With PBEsol, we obtain for MnIr3 in Pm-3m an a-axis lattice constant of 3.775 Å, a density ρ of 19.49 g/cm^3, an average distance from each atom to its closest neighbor of 2.670 Å and an average distance d_avg from Mn to the 12 nearest atoms of 2.670 Å.
Calculations on Sn substituting for Ta (6-fold site) in ZrTa4C3 in P63/mmc (4.17% Sn) with r2SCAN yield an a-axis lattice constant of 3.143 Å, a lattice parameter c of 25.77 Å, an avg. dopant–NN distance (6 neighbors) of 2.273 Å and a volume change per atom of 0.570 %.
With r2SCAN+D3(BJ), we obtain for a C dopant on a S site (C(S)) in cinnabar (HgS) (1/12 substitution) an a-axis lattice constant of 4.128 Å, a lattice parameter c of 9.406 Å, an avg. dopant–NN distance (2 neighbors) of 2.112 Å and a volume change per atom of -3.215 %.
With r2SCAN+rVV10, we obtain for an Al dopant on a Pb site (Al(Pb)) in SnPbS₂ in P2₁/c, no. 14 (1/8 substitution) an a-axis lattice constant of 5.930 Å, a b-axis lattice constant of 11.55 Å, a lattice parameter c of 5.919 Å, an avg. dopant–NN distance (6 neighbors) of 2.732 Å and a volume change per atom of -0.478 %.
Calculations on TiAg₂BaF₈ in P2/m, no. 10 with r2SCAN yield an a-axis lattice constant of 4.524 Å and a b-axis lattice constant of 7.609 Å.
With r2SCAN, we obtain for Zn substituting for Sc in thortveitite (Sc2Si2O7) in C2/m (1 in 6) an a-axis lattice constant of 6.487 Å, a b-axis lattice constant of 8.532 Å, a lattice parameter c of 4.711 Å, an avg. dopant–NN distance (6 neighbors) of 2.145 Å and a volume change per atom of -0.251 %.
Calculations on As substituting for S (site 2 of 2) in RbAg3S2 in C2/m (1 in 12) with PBEsol yield an a-axis lattice constant of 15.86 Å, a b-axis lattice constant of 4.211 Å, a lattice parameter c of 8.760 Å, an avg. dopant–NN distance (4 neighbors) of 2.549 Å and a volume change per atom of 0.825 %.
Calculations on a Zr dopant on a La site (Zr(La)) (next to 7 Ga) in Ga₃RhLa₄ in Pmm2, no. 25 (1/16 substitution) with r2SCAN yield an a-axis lattice constant of 4.273 Å, a b-axis lattice constant of 4.467 Å, a lattice parameter c of 10.93 Å, an avg. dopant–NN distance (7 neighbors) of 3.008 Å and a volume change per atom of -2.351 %.
Calculations on Al₆PdCa in P4/mmm, no. 123 with r2SCAN yield an a-axis lattice constant of 4.230 Å and a lattice parameter c of 8.626 Å.
Calculations on Sn₂BaTe₃ in Pmc2₁, no. 26 with r2SCAN yield an a-axis lattice constant of 4.455 Å, a b-axis lattice constant of 11.96 Å and a lattice parameter c of 8.175 Å.
Calculations on a Re dopant on a Ti site (Re(Ti)) in L12 Co₃Ti (1/8 substitution) with r2SCAN (remark: doubtful) yield an a-axis lattice constant of 3.574 Å, an avg. dopant–NN distance (12 neighbors) of 2.502 Å and a volume change per atom of -0.983 %.
Calculations on a Ca dopant on an Au site (Ca(Au)) in Au₂Nb₃ in I4/mmm, no. 139 (1/10 substitution) with r2SCAN yield an a-axis lattice constant of 3.403 Å, a lattice parameter c of 15.60 Å, an avg. dopant–NN distance (14 neighbors) of 3.121 Å and a volume change per atom of 2.076 %.
With r2SCAN, we obtain for a P dopant on a C site (P(C)) (next to 3 V and 3 Zr) in In₂VZr₃C₂ in P3m1, no. 156 (1/8 substitution) an a-axis lattice constant of 3.329 Å, a lattice parameter c of 14.63 Å, an avg. dopant–NN distance (6 neighbors) of 2.444 Å and a volume change per atom of 2.531 %.
With r2SCAN, we obtain for ordered Sn₀.₂₅Si₀.₇₅ in P3m1, no. 156 an a-axis lattice constant of 4.028 Å and a lattice parameter c of 13.39 Å.
Calculations on Ir3Al4 in R-3m with r2SCAN yield an a-axis lattice constant of 4.213 Å and a lattice parameter c of 20.22 Å.
Calculations on a Te dopant on an As site (Te(As)) in Sc₄PAsSb₂ in P2/m, no. 10 (1/4 substitution) with r2SCAN yield an a-axis lattice constant of 6.897 Å, a b-axis lattice constant of 3.978 Å, a lattice parameter c of 7.005 Å, an avg. dopant–NN distance (6 neighbors) of 2.895 Å and a volume change per atom of 1.451 %.
With PBEsol, we obtain for Ni₈Co₄Fe in C2/m, no. 12 an a-axis lattice constant of 7.790 Å, a b-axis lattice constant of 3.457 Å, a lattice parameter c of 10.12 Å, a density ρ of 9.303 g/cm^3, an average distance from each atom to its closest neighbor of 2.436 Å and an angle β between the conventional lattice vectors a and c of 94.75 degrees.
With r2SCAN, we obtain for Zn substituting for Hf in cubic Hf3N4 in I-43d (8.33% Zn) an a-axis lattice constant of 6.702 Å, an avg. dopant–NN distance (8 neighbors) of 2.381 Å and a volume change per atom of -0.268 %.
With HSE06, we obtain for MoLa₃O₆ in R3̄, no. 148 (remark: not the ground state) an a-axis lattice constant of 10.06 Å and a lattice parameter c of 11.13 Å.
With PBEsol, we obtain for Co₃PtIr₂ in P4/mmm, no. 123 an a-axis lattice constant of 2.630 Å, a lattice parameter c of 10.74 Å, a density ρ of 16.90 g/cm^3, an average distance from each atom to its closest neighbor of 2.568 Å and an average distance d_avg from Co to the 12 nearest atoms of 2.598 Å.
With r2SCAN, we obtain for Ni₂PtMnN in P4/mmm, no. 123 an a-axis lattice constant of 3.808 Å and a lattice parameter c of 7.753 Å.
Calculations on Ti4InSnC2 in P-6m2 with r2SCAN yield an a-axis lattice constant of 3.148 Å, a lattice parameter c of 13.93 Å, a density ρ of 6.234 g/cm^3, an average distance from each atom to its closest neighbor of 2.343 Å and a minimum nearest-neighbour distance of 2.125 Å.
Calculations on B3N2As in I-4m2 with r2SCAN yield an a-axis lattice constant of 2.845 Å and a lattice parameter c of 12.15 Å.
Calculations on InTa₃B₂ in P6₃/mmc, no. 194 with r2SCAN yield an a-axis lattice constant of 3.272 Å and a lattice parameter c of 19.41 Å.
With HSE06, we obtain for InBPSb in P3m1, no. 156 an a-axis lattice constant of 3.886 Å, a lattice parameter c of 6.609 Å, a density ρ of 5.348 g/cm^3, an average distance from each atom to its closest neighbor of 2.202 Å and an average distance d_avg from In to the 4 nearest atoms of 2.567 Å.
Calculations on a Re dopant on a Pb site (Re(Pb)) in orthorhombic PbO (1/16 substitution) with rVV10 yield an a-axis lattice constant of 5.887 Å, a b-axis lattice constant of 5.776 Å, a lattice parameter c of 4.698 Å, an avg. dopant–NN distance (4 neighbors) of 1.970 Å and a volume change per atom of -0.047 %.
With r2SCAN, we obtain for a Sr dopant on a Ba site (Sr(Ba)) in BaN₆ in P2₁/m, no. 11 (1/4 substitution) an a-axis lattice constant of 5.407 Å, a b-axis lattice constant of 4.310 Å, a lattice parameter c of 9.568 Å, an avg. dopant–NN distance (9 neighbors) of 2.793 Å and a volume change per atom of -3.218 %.
Calculations on a Co dopant on a Nb site (Co(Nb)) in NbS in P3m1, no. 156 (1/18 substitution) with r2SCAN yield an a-axis lattice constant of 3.292 Å, a lattice parameter c of 3.322 Å, an avg. dopant–NN distance (6 neighbors) of 2.513 Å and a volume change per atom of -0.265 %.
When CrNbN (P4/nmm) is measured, a = 3.029, c = 7.36 Å (powder X-ray diffraction). Calculations on CrNbN in P4/nmm, no. 129 with r2SCAN yield an a-axis lattice constant of 3.009 Å and a lattice parameter c of 7.356 Å.
Calculations on a N dopant on a S site (N(S)) in famatinite Cu₃SbS₄ (N doping level: 25%) with r2SCAN yield an a-axis lattice constant of 5.147 Å, a lattice parameter c of 10.39 Å, an avg. dopant–NN distance (4 neighbors) of 1.966 Å and a volume change per atom of -11.14 %.
With PBEsol, we obtain for Au₃V₂ in P4/nmm, no. 129 (remark: not the ground state) an a-axis lattice constant of 3.288 Å and a lattice parameter c of 14.39 Å.
In the lab, GaAgTe2 (I-42d) shows a = 6.301, c = 11.96 Å (chalcopyrite, 298 K). With r2SCAN, we obtain for GaAgTe₂ in I4̄2d, no. 122 an a-axis lattice constant of 6.362 Å and a lattice parameter c of 12.12 Å.